DFT results

| Formula | Space group | Case | Method | Remark | Result | measured |
|---|---|---|---|---|---|---|
| HfPtSe2Te2 | P3m1 | V_{Pt}^× defect, 24-atom supercell, elemental reference states | optB88-vdW | doubtful: it includes the strain energy of another functional's geometry | ΔEf 3.04 eV | - |
| MoSSe | P3m1 | neutral S vacancy (site 2 of 4), 36-atom cell | LDA | - | computed largest gap near EF 0.212 eV; computed HOMO-LUMO gap 0.000 eV | MoSSe (P3m1): band gap 1.96 eV (film, 1 layer, 13 K, scanning tunnelling spectroscopy) |
| Al2NP | P3m1 | - | r²SCAN0 | - | computed largest gap near EF 1.162 eV; computed HOMO-LUMO gap 1.162 eV | - |
| Sn | Fm-3m | (110) surface, 6.8 Å film | LDA | - | vacuum work function 4.15 eV | Sn (I41/amd): work function 4.39 eV (approximate, photoelectric threshold) |
| CoAgCu2 | P3m1 | - | r2SCAN | - | unit cell dimension a 2.634 Å; unit-cell edge length c 8.657 Å; D_calc 9.386 g/cm^3; mean nearest-neighbour distance 2.550 Å; average nearest-neighbor distance around Co (CN = 12) 2.646 Å | - |
| tellurium-I(10-11) surface | - | 5.3 Å slab | PBEsol | - | surface energy σ 0.60 J/m^2 | - |
| B1 barium selenide | - | - | PBE+D4 | - | computed electronic band gap 1.97 eV | band gap 3.6 eV |
| ScNbGa2Sb2(010) surface | Amm2 | 3.9 Å slab | MACE-MPA-0 (machine-learned potential) | - | surface energy σ 0.91 J/m^2 | - |
| zirconium titanate | P2/c | - | SevenNet-0+D3(BJ) (machine-learned potential) | - | formation energy -3.21 eV per atom | ZrTiO4 (Pbcn): formation enthalpy -2024.1 kJ/mol (298 K) |
| rutile germanium dioxide | P4_2/mnm | N_{O} defect, 1-in-16 replacement | PBEsol | - | unit cell dimension a 4.443 Å; unit-cell edge length c 2.895 Å; average nearest-neighbor distance at the 3-coordinate dopant site 1.918 Å; change in average atomic volume 0.907 % | - |
| GeSiO4(100) surface | Pmn2_1 | 7.0 Å slab | HSE06@PBE | - | computed electronic band gap 2.83 eV | - |
| 2H-gallium arsenide | - | Fe_{Ga} defect, doped with 25% iron | PBEsol | doubtful | net μ_spin per cell 3.021 μ_B | - |